Simulation summary

Q: What does PBEsol give for HfTiNO (R3m, no. 160)?
A: The E_f is -2.24 eV/atom.

Q: What does LDA give for Rb3Sb2Cl9 (P321, no. 150) (remark: doubtful: it includes the strain energy of another functional's geometry)?
A: The E_f is -1.54 eV/atom.

Q: What does PBE give for ScTaFe3Pt3 (P-4m2, no. 115)?
A: The E_f is -0.54 eV/atom.

Q: What does PET-OMAD-S (machine-learned potential) give for Pt6GeSb (I4mm, no. 107)?
A: The E_f is -0.21 eV/atom.

Q: What does PBEsol give for Nb3Zn (Pmm2, no. 25)?
A: The E_f is 0.14 eV/atom.

Q: What does LDA give for ordered Ta0.5Nb0.5P (Imm2, no. 44)?
A: The E_f is -1.08 eV/atom.

Task: estimate the PBE result for InLi7O4 (Pmmm, no. 47) (remark: doubtful: it includes the strain energy of another functional's geometry).
Answer: E_f -1.43 eV/atom

Task: estimate the PET-OMat-S (machine-learned potential) result for Sc2InAl3N6 (C2/m, no. 12).
Answer: E_f -1.04 eV/atom

Q: What does PET-OMAD-S (machine-learned potential) give for Hg2Cd2SeSTe2 (Pmm2)?
A: The E_f is -0.30 eV/atom.

Task: estimate the LDA result for ZrSiS (P4/nmm, no. 129) (remark: doubtful: it includes the strain energy of another functional's geometry).
Answer: E_f -1.41 eV/atom

In the lab, HfTiO4 (orthorhombic alpha-PbO2 type, disordered, Pbcn) shows a formation enthalpy of -2034 kJ/mol (powder, 298 K, oxide-melt solution calorimetry with tabulated oxide enthalpies).
Q: What does PBE give for ordered Hf0.5Ti0.5O2 (I41md, no. 109)?
A: The E_f is -3.24 eV/atom.

Task: estimate the AM05 result for ZnP4 (P21/c, no. 14) (remark: doubtful: it includes the strain energy of another functional's geometry).
Answer: E_f -0.10 eV/atom

Task: estimate the SevenNet-l3i5+D3(BJ) (machine-learned potential) result for ordered InAs0.75Sb0.25 (Cm, no. 8).
Answer: E_f -0.14 eV/atom

Q: What does PBEsol give for PdPtGeSi (P4mm, no. 99)?
A: The E_f is -0.51 eV/atom.

Q: What does PBE give for BaMnSn2 (I4/mmm, no. 139) (remark: doubtful: it includes the strain energy of another functional's geometry)?
A: The E_f is -0.18 eV/atom.

Task: estimate the MACE-MPA-0 (machine-learned potential) result for BaCd3Te4 (Pm-3m, no. 221).
Answer: E_f -0.54 eV/atom

When CdI2 (hexagonal) is measured, the formation enthalpy is -203.3 kJ/mol (298 K).
Task: estimate the PBE+D3 result for CdI2 (R3m).
Answer: E_f -0.95 eV/atom

Q: What does LDA give for BiInO2Te (I4mm, no. 107)?
A: The E_f is -1.11 eV/atom.

Task: estimate the LAK result for ordered AlP0.25As0.75 (Cm, no. 8).
Answer: E_f -0.61 eV/atom

Task: estimate the LDA result for ZrNi2Sb (P63/mmc) (remark: doubtful: it includes the strain energy of another functional's geometry).
Answer: E_f -0.65 eV/atom

Task: estimate the PBEsol result for Sc5AlN6 (C2/m, no. 12).
Answer: E_f -1.90 eV/atom

Task: estimate the r2SCAN result for TaPtSe4 (P2/m, no. 10) (remark: doubtful: it includes the strain energy of another functional's geometry).
Answer: E_f -0.57 eV/atom

Q: What does MACE-MPA-0+D3(BJ) (machine-learned potential) give for In3AlGa2P3As3 (P31c, no. 159)?
A: The E_f is -0.24 eV/atom.

Q: What does SCAN give for ScSbSeTe2 (P21/m, no. 11) (remark: doubtful: it includes the strain energy of another functional's geometry)?
A: The E_f is -0.86 eV/atom.

Task: estimate the PBEsol result for ordered GaSb0.25As0.5P0.25 (P-42m, no. 111).
Answer: E_f -0.25 eV/atom

Q: What does PBE give for MoReTe4 (Cm, no. 8) (remark: doubtful: it includes the strain energy of another functional's geometry)?
A: The E_f is 0.02 eV/atom.

Q: What does PBE give for Ni21Al2B6 (Fm-3m)?
A: The E_f is -0.35 eV/atom.

Task: estimate the PBEsol result for Co2BeGa (Fm-3m, no. 225).
Answer: E_f -0.33 eV/atom

Q: What does MACE-MPA-0 (machine-learned potential) give for MgSi2 (P-3m1)?
A: The E_f is 0.10 eV/atom.

Q: What does PBE give for Ni6BSn2 (P-62m, no. 189)?
A: The E_f is -0.16 eV/atom.

Q: What does PBE give for HfZrTiN3 (P3m1, no. 156)?
A: The E_f is -1.73 eV/atom.

Task: estimate the WC result for In3AlP4 (R3m).
Answer: E_f -0.28 eV/atom